As measured, LiBO2 (P21/c) has an optical gap of 7.56 eV (vacuum-UV transmission cutoff). lithium metaborate in C2/c was studied in DFT-HSE06, where its calculated minimum direct band gap equals 8.02 eV.
3R-Fe₂Ga₂S₅ was studied in DFT-HSE06, where its calculated minimum direct band gap equals 1.98 eV.
Within DFT-HSE06, CsFeO₂ in I4̄2d is found to have a calculated minimum direct band gap of 4.89 eV and a crystal density of 4.94 g cm⁻³.
chalcopyrite BCuSe₂ was studied in DFT-PBE, where its calculated minimum direct band gap equals 1.49 eV.
Within r2SCAN+U, F₆MoSc in Fm3̄m is found to have a calculated minimum direct band gap of 4.32 eV.
Within HSEsol, CaMg₃Te₄ in I4̄2m is found to have a calculated minimum direct band gap of 3.27 eV, a calculated E_gap with SO coupling of 3.00 eV, a crystal density of 3.65 g cm⁻³ and a decomposition energy ΔE_d (compound minus competing phases) of 94 meV per atom.
AsB₄P₃ in P3m1 was studied in DFT-r2SCAN, where its calculated minimum direct band gap equals 3.10 eV.
Within DFT-r2SCAN, K2SnSeS in Pnma is found to have a calculated minimum direct band gap of 0.72 eV.
Within r2SCAN+U, CuCoMnF6 in C2 is found to have a calculated minimum direct band gap of 0.78 eV.
Within DFT-HSE06, Hf₃O₁₃Ta₂Zn₂ in P1 is found to have a calculated minimum direct band gap of 5.12 eV, a crystal density of 9.39 g cm⁻³ and a decomposition energy ΔE_d (compound minus competing phases) of 82 meV per atom.
AsF₆In in R3̄m was studied in DFT-HSE06, where its calculated minimum direct band gap equals 4.90 eV.
Within DFT-HSE06, orthorhombic lanthanum disulfide is found to have a calculated minimum direct band gap of 1.89 eV.
Within DFT-r2SCAN, CaO₄Rh₂ in Pnma is found to have a calculated minimum direct band gap of 1.22 eV.
bismuth magnesium titanate in Cm was studied in DFT-HSE06, where its calculated minimum direct band gap equals 3.71 eV.
TlLuMgS3 in P21/m was studied in DFT-HSE06, where its calculated minimum direct band gap equals 2.10 eV.
BrClZr in R3m was studied in DFT-HSE06, where its calculated minimum direct band gap equals 2.00 eV.
Within DFT-HSE06, AgF₆LuPb in P6̄ is found to have a calculated minimum direct band gap of 5.78 eV, a crystal density of 8.06 g cm⁻³ and a decomposition energy ΔE_d (compound minus competing phases) of 13 meV per atom.
Fe3TiO6 in P1 was studied in r2SCAN+U, where its calculated minimum direct band gap equals 1.18 eV.
Within DFT-r2SCAN, ZrNiSi in F-43m is found to have a calculated minimum direct band gap of 1.19 eV.
strontium iodide in Pbcn was studied in DFT-HSE06, where its calculated minimum direct band gap equals 5.06 eV.
Within r2SCAN+U, CoF₄Sr in I4₁/a is found to have a calculated minimum direct band gap of 4.65 eV.
Within DFT-HSE06, F₇LuTlY in Cmcm is found to have a calculated minimum direct band gap of 6.64 eV.
Within DFT-HSE06, F₆PtTl₂ in Fm3̄m is found to have a calculated minimum direct band gap of 4.44 eV, a crystal density of 6.93 g cm⁻³ and a decomposition energy ΔE_d (compound minus competing phases) of -102 meV per atom.
BeB5P3 in P3m1 was studied in DFT-PBE, where its calculated minimum direct band gap equals 0.97 eV.